crystal; symmetry; system; observed; method; result
Mg3Pb4S7; R-3m; uniaxial [0001] strain of +2.25%; -; r2SCAN; "a 3.933 Å; lattice parameter c 71.65 Å; density 5.845 g/cm^3; mean nearest-neighbour (NN) spacing 2.818 Å; smallest first-neighbour distance of magnesium 2.676 Å; maximum first-shell Mg–neighbour separation r_max 2.713 Å"
AsLa2O2SbZn2; P4mm; +1.6% equibiaxial strain in (001); -; HSE06; "a 4.227 Å; lattice parameter c 9.247 Å; density 6.403 g/cm^3; mean nearest-neighbour (NN) spacing 2.517 Å; smallest first-neighbour distance of antimony 2.722 Å; maximum first-shell Sb–neighbour separation r_max 2.722 Å"
GaInN2; R-3m; under 1.5 GPa pressure; -; r2SCAN; "a 3.136 Å; lattice parameter c 15.44 Å; density 8.053 g/cm^3; mean nearest-neighbour (NN) spacing 2.188 Å; smallest first-neighbour distance of indium 2.293 Å; maximum first-shell In–neighbour separation r_max 2.293 Å"
HgS4Zn3; Cm; -; -; HSE06; "a 14.53 Å; b 3.908 Å; lattice parameter c 6.797 Å; density 5.098 g/cm^3; mean nearest-neighbour (NN) spacing 2.374 Å; conventional unit cell angle β 117.6 °"
RuPt4; R-3m; -; -; r2SCAN; "a 2.762 Å; lattice parameter c 33.91 Å; density 19.60 g/cm^3; mean nearest-neighbour (NN) spacing 2.715 Å"
HfS3; P21/m; uniaxial [010] strain of -4.5%; "HfS3 (monoclinic ZrSe3-type, P21/m): a = 5.114, b = 3.608, c = 8.974 Å (powder XRD, on the paper's own axes); unstrained HfS3 (P21/m): density = 5.7 g/cm³"; r2SCAN+D3(BJ); "a 5.124 Å; b 3.423 Å; lattice parameter c 9.067 Å; density 5.782 g/cm^3; mean nearest-neighbour (NN) spacing 2.309 Å; smallest first-neighbour distance of hafnium 2.546 Å"
MoV; Pm-3m; -; -; r2SCAN; "a 3.057 Å; density 8.538 g/cm^3; mean nearest-neighbour (NN) spacing 2.647 Å"
SbScSe; P4/nmm; uniaxial [001] strain of +4.5%; -; r2SCAN; "a 3.834 Å; lattice parameter c 10.29 Å; density 5.394 g/cm^3; mean nearest-neighbour (NN) spacing 2.802 Å; smallest first-neighbour distance of antimony 2.981 Å; maximum first-shell Sb–neighbour separation r_max 3.179 Å"
Ag2In; R3m; -; -; r2SCAN; "a 3.107 Å; lattice parameter c 20.87 Å; density 9.441 g/cm^3; mean nearest-neighbour (NN) spacing 2.898 Å"
wurtzite MgTe; -; -; a = 4.53, c = 7.34 Å (wurtzite), density = 3.85 g/cm³ (wurtzite); r2SCAN; "a 4.573 Å; lattice parameter c 7.451 Å; density 3.738 g/cm^3; mean nearest-neighbour (NN) spacing 2.797 Å; average distance from Te to its 4 nearest neighbors 2.798 Å"
1T-HfSe2; -; under 6 GPa pressure; HfSe2 (P-3m1) at ambient pressure: a = 3.75, c = 6.16 Å (X-ray diffraction), density = 7.46 g/cm³; r2SCAN+D3(BJ); "a 3.648 Å; lattice parameter c 5.783 Å; density 8.381 g/cm^3; mean nearest-neighbour (NN) spacing 2.625 Å; smallest first-neighbour distance of hafnium 2.625 Å; maximum first-shell Hf–neighbour separation r_max 2.625 Å"
Pb4S2SeTe; P4mm; -; -; r2SCAN; "a 4.365 Å; lattice parameter c 12.58 Å; density 7.616 g/cm^3; mean nearest-neighbour (NN) spacing 2.905 Å"
In4GaAsSb4; R3m; at 6 GPa; -; r2SCAN; "a 4.363 Å; lattice parameter c 53.63 Å; density 6.146 g/cm^3; mean nearest-neighbour (NN) spacing 2.639 Å; smallest first-neighbour distance of arsenic 2.569 Å; maximum first-shell As–neighbour separation r_max 2.625 Å"
Cd2HgS4Zn; R3m; uniaxial [1-100] strain of +3%; -; HSE06; "a 4.161 Å; lattice parameter c 39.95 Å; density 5.264 g/cm^3; mean nearest-neighbour (NN) spacing 2.476 Å; smallest first-neighbour distance of cadmium 2.534 Å; maximum first-shell Cd–neighbour separation r_max 2.549 Å"
CsLiO4S; F-43m; -; -; HSE06; "a 7.809 Å; density 3.291 g/cm^3; mean nearest-neighbour (NN) spacing 1.790 Å"
C6Ge5Si3; Cm; -; -; r2SCAN; "a 23.76 Å; b 3.238 Å; lattice parameter c 4.747 Å; density 4.817 g/cm^3; mean nearest-neighbour (NN) spacing 1.831 Å; conventional unit cell angle β 101.2 °"
Al5As4In2P3; R3m; uniaxial [0001] strain of -3%; -; r2SCAN; "a 4.067 Å; lattice parameter c 67.24 Å; density 3.916 g/cm^3; mean nearest-neighbour (NN) spacing 2.418 Å; smallest first-neighbour distance of aluminum 2.326 Å; maximum first-shell Al–neighbour separation r_max 2.466 Å"
HgS4Te2Zn5; R3; -; -; HSE06; "a 7.025 Å; lattice parameter c 20.00 Å; density 5.310 g/cm^3; mean nearest-neighbour (NN) spacing 2.417 Å; smallest first-neighbour distance of zinc 2.332 Å; maximum first-shell Zn–neighbour separation r_max 2.665 Å"
O6Sc2SnZn; R3; uniaxial [0001] strain of -1%; -; r2SCAN; "a 5.318 Å; lattice parameter c 14.13 Å; density 5.328 g/cm^3; mean nearest-neighbour (NN) spacing 2.034 Å; smallest first-neighbour distance of tin 2.027 Å; maximum first-shell Sn–neighbour separation r_max 2.132 Å"
LaZnAl; Imma; -; -; r2SCAN; "a 5.630 Å; b 5.726 Å; lattice parameter c 8.025 Å; density 5.938 g/cm^3; mean nearest-neighbour (NN) spacing 2.979 Å"
ScHfZr2N; P4/mmm; -; -; r2SCAN; "a 4.614 Å; lattice parameter c 4.423 Å; density 7.405 g/cm^3; mean nearest-neighbour (NN) spacing 2.447 Å"
ScNi2Al; P4/mmm; -; -; r2SCAN; "a 2.988 Å; lattice parameter c 6.113 Å; density 5.760 g/cm^3; mean nearest-neighbour (NN) spacing 2.561 Å"
Ir6RhTi; Fm-3m; -; -; r2SCAN; "a 7.683 Å; density 19.10 g/cm^3; mean nearest-neighbour (NN) spacing 2.716 Å"
Cl6Cs2InLi; P-3m1; uniaxial [1-100] strain of +0.75%; -; HSE06; "a 7.470 Å; lattice parameter c 6.297 Å; density 3.293 g/cm^3; mean nearest-neighbour (NN) spacing 2.767 Å; smallest first-neighbour distance of chlorine 2.523 Å; maximum first-shell Cl–neighbour separation r_max 2.590 Å"
Ag2Sn; P-1; -; -; PBEsol; "a 4.222 Å; b 5.233 Å; lattice parameter c 5.906 Å; density 9.681 g/cm^3; mean nearest-neighbour (NN) spacing 2.911 Å; average distance from Sn to its 12 nearest neighbors 3.023 Å"
Ra2SrCaBr8; C2/m; -; -; r2SCAN; "a 17.58 Å; b 5.422 Å; lattice parameter c 9.345 Å; density 4.616 g/cm^3; mean nearest-neighbour (NN) spacing 3.168 Å; conventional unit cell angle β 100.0 °"
BiS2Sb3Te4; R3m; -; -; r2SCAN+D3(BJ); "a 4.186 Å; lattice parameter c 59.30 Å; density 6.359 g/cm^3; mean nearest-neighbour (NN) spacing 2.918 Å"
AlBiCdTe; R3m; -; -; r2SCAN; "a 4.547 Å; lattice parameter c 22.50 Å; density 5.885 g/cm^3; mean nearest-neighbour (NN) spacing 2.735 Å"
C49 Si2Zr; -; under 9 GPa pressure; "Si2Zr (Cmcm): a = 3.698, b = 14.761, c = 3.665 Å (X-ray powder diffraction, on the paper's own axes); Si2Zr (Cmcm) at ambient pressure: density = 4.9 g/cm³ (300 K)"; r2SCAN; "a 3.627 Å; b 14.41 Å; lattice parameter c 3.612 Å; density 5.186 g/cm^3; mean nearest-neighbour (NN) spacing 2.531 Å; smallest first-neighbour distance of silicon 2.369 Å"
kesterite Ag2ZnGeS4; I-4; -; Ag2ZnGeS4 (tetragonal): density = 4.6799 g/cm³ (calculated from X-ray lattice parameters); r2SCAN; "a 5.743 Å; lattice parameter c 10.42 Å; density 4.660 g/cm^3; mean nearest-neighbour (NN) spacing 2.326 Å"
Cl6K3Sc; R-3; uniaxial [0001] strain of +1.6%; -; HSE06; "a 7.698 Å; lattice parameter c 18.38 Å; density 1.980 g/cm^3; mean nearest-neighbour (NN) spacing 2.694 Å; smallest first-neighbour distance of chlorine 2.501 Å; maximum first-shell Cl–neighbour separation r_max 2.501 Å"
Sc2InGaN4; Amm2; -3.6% uniaxial strain along [100]; -; r2SCAN; "a 3.294 Å; b 6.842 Å; lattice parameter c 9.798 Å; density 4.971 g/cm^3; mean nearest-neighbour (NN) spacing 2.032 Å; smallest first-neighbour distance of nitrogen 1.990 Å"